First-principles data

HISS predicts that monoclinic ordered Cu2Al0.5Ga0.5S3 (No. 8) (biaxial ε∥ = +1.2%, (001) plane) has a volume of 18.5 Å³/atom.
SevenNet-l3i5 (machine-learned potential) gives orthorhombic BaCa2S3 (barium calcium sulfide) (No. 71) a volume of 28.0 Å³/atom.
PET-MAD-S 1.6 (machine-learned potential) predicts that H4PbNCl3 (R3) (at 12 GPa) has a volume of 14.0 Å³/atom.
GFN1-xTB (tight binding) gives Zr3Se2S (R32) a volume of 21.3 Å³/atom.
MS2 predicts that orthorhombic NbVB4 (niobium vanadium boride) (No. 47) (1/1 superlattice) has a volume of 8.5 Å³/atom.
MACE-MPA-0 (machine-learned potential) gives orthorhombic CrMo2Fe6Si3 (chromium molybdenum iron silicide) (No. 71) a volume of 11.5 Å³/atom.
DFT (LDA) predicts that orthorhombic ordered PtSi0.25Ge0.75 (No. 25) has a volume of 19.4 Å³/atom.
AM05 gives orthorhombic Ba3SnS4 (barium tin sulfide) (No. 25) (P = 2 GPa) a volume of 28.3 Å³/atom.
HISS gives cubic Sr3PBr3 (No. 221) a volume of 33.8 Å³/atom.
TM gives monoclinic YAcRb2Te2S2 (No. 10) a volume of 35.1 Å³/atom.
DFT-r2SCAN gives tetragonal Ag2BiGaSe4 (silver bismuth gallium selenide) (No. 82) a volume of 28.3 Å³/atom.
DFT-r2SCAN predicts that tetragonal BaLaRh2Ge2 (barium lanthanum rhodium germanide) (No. 99) has a volume of 24.4 Å³/atom.
DFT-r2SCAN predicts that orthorhombic intermetallic CoCuPd8 (No. 65) (P = 9 GPa) has a volume of 13.7 Å³/atom.
DFT-r2SCAN predicts that hcp Ba (No. 194) (hcp (A3) input geometry) has a volume of 65.9 Å³/atom. In experiments on Ba (Im-3m), the volume is 62.50 Å³/atom (5 K, diffraction).
DFT-r2SCAN gives W2Ru3Ag3 (Amm2) a volume of 15.4 Å³/atom.
PET-OMAD-S (machine-learned potential) gives monoclinic ordered PbSnSeTe0.5S0.5 (No. 8) (-1.6% [010] uniaxial strain) a volume of 27.7 Å³/atom.
rVV10 predicts that triclinic ordered ZrS2Br1.5Cl0.5 (No. 1) has a volume of 25.9 Å³/atom.
MACE-MPA-0 (machine-learned potential) predicts that tetragonal PdNiRh4La2B2 (No. 139) (+1.5% [001] uniaxial strain) has a volume of 15.7 Å³/atom.
DFT-PBEsol predicts that TiPdGe (F-43m) (-0.75% biaxial strain in the (110) plane) has a volume of 16.8 Å³/atom. Experiment gives unstrained TiPdGe (P-62m) a volume of 15.52 Å³/atom (293 K, diffraction).
PET-OMAD-S (machine-learned potential) predicts that tetragonal Ga2SiTe (No. 122) (-1% [001] uniaxial strain) has a volume of 25.3 Å³/atom.
WC predicts that Sr4LaZn (P4/mmm) has a volume of 38.2 Å³/atom.
DFT-PBEsol predicts that monoclinic Ga3Al2P3Se3 (No. 6) has a volume of 22.1 Å³/atom.
EAM (force field) gives tetragonal intermetallic TaTiMo3 (No. 107) a volume of 16.3 Å³/atom.
DFT-PBEsol gives Cd3HgBe2Te6 (P3m1) a volume of 30.1 Å³/atom.